Simulation summary

Formula  Space group  Functional  Mean atomic volume [Å³/atom]  experiment
Cl3FeFr  C2/c  r2SCAN+U+rVV10  28  -
C4Ta2Ti3  C2/m  r2SCAN  12  -
F6MgNiSr  P-31c  r2SCAN+U  14  -
CsYbSe2  P63/mmc  r2SCAN+rVV10  31  volume = 30.84 Å³/atom (153 K, diffraction)